Computed values

## Mg3Nb4CrC8 [R-3m]
GGA-PBEsol results
total magnetic moment per atom: 0.0 μB/atom

## tetragonal Ta3Mo3C [P4/nmm, #129]
r²SCAN results
total magnetic moment per atom: 0.0 μB/atom

## triclinic La3As4 [P-1, #2]
PET-MAD, harmonic, on a structure that the potential relaxed and DFT didn't results
minimum optical mode frequency at Γ from a machine-learning force field (MLFF, imaginary modes negative): 13 cm⁻¹
maximum phonon frequency at Γ from a machine-learned interatomic potential (no NAC): 270 cm⁻¹
MLIP-predicted frequency of the softest cell-doubling mode (negative for an unstable mode): -26 cm⁻¹
largest imaginary phonon frequency from a machine-learning potential (given as negative, 0 if none): -26 cm⁻¹
highest phonon frequency from a machine-learned interatomic potential: 271 cm⁻¹

## LaLuTe3 [Pnma]
r2SCAN+rVV10 results
computed bandgap energy: 0.7 eV

## rhombohedral SmPd3Al9 [R32, #155]
GGA-PBEsol results
K0: 111 GPa

## hexagonal TiMnGe [P-62m, #189]
GGA-PBEsol results
K0: 193 GPa

## cubic ScTi3O6 [Ia-3, #206]
r²SCAN results
computed bandgap energy: 0.0 eV

## rhombohedral Na4BaTe3 [R-3m, #166]
r2SCAN+rVV10 results
D_calc: 3.70 g/cm³
ΔE vs. competing phases: 4 meV/atom
cohesive energy (E_coh): 3.14 eV/atom

## hexagonal Li6LaAs3 [P63mc, #186], (11-20) surface
r²SCAN results
remark: perhaps lowered by a distortion
specific surface energy: 0.8 J/m^2

## orthorhombic MnCoB [Fmmm, #69], (131) surface
r²SCAN results
specific surface energy: 2.4 J/m^2

## tetragonal NbV2Si [P42/mmc, #131], (102) surface
r²SCAN results
WF: 4.2 eV

## hexagonal LiCr3N4 [P63/mmc, #194], no spin
r²SCAN results
D_calc: 5.72 g/cm³
cohesive energy (E_coh): 4.47 eV/atom
electronic density of states at the Fermi level N(EF): 0.406 per eV per atom

## RbLa2C6O6N6Cl [P63/m]
HSE results
computed direct band gap: 6.03 eV

## orthorhombic CuMgFeO3 [Pbca, #61]
r2SCAN+U results
D_calc: 4.92 g/cm³
ΔE vs. competing phases: 27 meV/atom

## orthorhombic LaGa2P3 [Cmc21, #36]
r2SCAN+rVV10 results
computed direct band gap: 0.66 eV

## orthorhombic LiCrO2 [Cmc21, #36]
r2SCAN+U results
atomic volume: 9 A^3/atom
expt.: LiCrO2 (R-3m): volume 8.76 Å³/atom (diffraction)